Formula, Symmetry, System, Method, Remark, Result, measured
(010) KScGeO₄ surface, No. 62, -, r2SCAN+rVV10, -, ionization potential 5.81 eV, -
Cs₁₀Mg₇Zn₃As₁₀, No. 21, -, r2SCAN+rVV10, -, formation energy -0.76 eV/atom, -
Ti2In5, P4/mbm, -, r2SCAN meta-GGA, -, shear modulus 50 GPa; Young's modulus 124 GPa, -
Bi₂Po₃, No. 12, -, HSE06 hybrid DFT, -, calculated least direct gap 0.52 eV, -
Li5AlO4, Pbca, -, r2SCAN meta-GGA, -, volume 9.1 Å³/atom, Li5AlO4 (Pmmn): volume 9.36 Å³/atom (diffraction)
Re₅CN, No. 187, -, r2SCAN meta-GGA, -, formation energy -0.08 eV/atom, -
CsAs₂Se₃, No. 62, -, HSE06 hybrid DFT, -, calculated band gap 2.08 eV, -
LiMgMnIn12Ga2As16, Fmm2, -, r2SCAN+rVV10, -, density 5.34 g/cm³; energy above competing phases 75 meV/atom; cohesive energy 3.19 eV/atom; states at Fermi level 0.13 per eV per atom, -
HfGa2-type TiAl₂, -, -, OFR2, -, magnetic moment 0.00 μB/atom, -
CuGa5Se4, I-4, -, HSE06 hybrid DFT, -, calculated least direct gap 1.23 eV; calculated band gap with spin-orbit coupling 1.16 eV, -
Cs3TaTe4, Pnma, (011) surface, r2SCAN+rVV10, -, surface energy 0.23 J/m2, -
Sr2CoTaO6, Fm-3m, -, r2SCAN meta-GGA, -, energy above competing phases -15 meV/atom, -
uranium trialuminide, No. 139, -, r2SCAN meta-GGA, -, formation energy -0.07 eV/atom, UAl3 (Pm-3m): formation enthalpy -0.296 eV/atom (298 K)
Cr₂TiO₅, No. 15, pair: Cr Ti, a learned potential, -, "cost of the cheapest exchange of two atoms by a learned potential, in cells that it relaxed and DFT didn't -0.22 eV; height of the lowest other order in the smallest cells, or in any if it lies clearly below the crystal, by a learned potential, in cells that it relaxed and DFT didn't -46 meV per atom", -
Ba₂TaO₄, No. 139, -, r2SCAN meta-GGA, -, density 7.70 g/cm³; cohesive energy 6.39 eV/atom; states at Fermi level 0.286 per eV per atom, -
(011̄1) LaAlSi₂ surface, No. 164, -, r2SCAN meta-GGA, -, work function 3.64 eV, -
Bi2Sn2Se5, P21/m, -, r2SCAN+rVV10, -, formation energy -0.42 eV/atom, -
Mg8InTe6Se3, P1, -, HSEsol, -, calculated least direct gap 1.66 eV; calculated band gap with spin-orbit coupling 1.39 eV; energy above competing phases 63 meV/atom, -
(201) Cu₂TiO₃ surface, No. 123, -, r2SCAN meta-GGA, -, surface energy 0.57 J/m2, -
CuHf₃V₈O₂₄, No. 2, -, HSE06 hybrid DFT, -, formation energy -2.70 eV/atom, -
NiZn₂, No. 189, -, r2SCAN meta-GGA, -, magnetic moment 0.00 μB/atom, -
(101) WNiB surface, No. 62, spin polarization neglected, DFT (PBEsol), -, surface energy 3.62 J/m2, -
kotulskite (palladium monotelluride), -, -, DFT (PBEsol), -, calculated band gap 0.00 eV, "band gap 0 eV (NiAs type, a metal, no gap)"
Gd₇Cu₁₆ZnO₃₂, No. 1, -, HSE06 hybrid DFT, -, formation energy -1.53 eV/atom, -
(102) CuAlSi₂P₄ surface, No. 82, -, r2SCAN+rVV10, may be polar, surface energy 1.22 J/m2, -
TlIn(BO₃)₂, No. 148, N(O) defect, "the study of a defect (r2SCAN, against HSE06's band edges)", -, "defect's formation energy in mid-gap, under the growth that favours it 4.88 eV", -
Ba6Au2Sc2HfO10, I4/mmm, -, r2SCAN meta-GGA, -, magnetic moment 0.00 μB/atom, -
Mo20FeSi42, P2, pH: 7, "a Pourbaix diagram (r2SCAN, with tabulated energies of ions and oxides)", -, "driving force to decompose in water at pH 7 and 0 V 2.51 eV per atom; share of its atoms other than O and H that dissolve or leave as gas at pH 7 and 0 V 68 %; volume of the solids with oxygen that it turns into at pH 7 and 0 V, over its own 0.8", -
Ba₂Ga, No. 62, -, r2SCAN+rVV10, -, shear modulus 8 GPa; Young's modulus 21 GPa, -
Sn(SO4)2, P21/c, -, derived from a search for surface states (r2SCAN), may differ on a face or cut of like energy, share of the crystal's semilocal gap that the face keeps 90 %, -
K2NbSbO6, Fm-3m, -, r2SCAN meta-GGA, -, magnetic moment 0.00 μB/atom, -
M'-type yttrium tantalate, -, -, r2SCAN meta-GGA, -, density 7.53 g/cm³; energy above competing phases -67 meV/atom; cohesive energy 7.47 eV/atom, "YTaO4 (M' monoclinic, P2/c): density 7.55 g/cm³ (lightly doped phosphor)"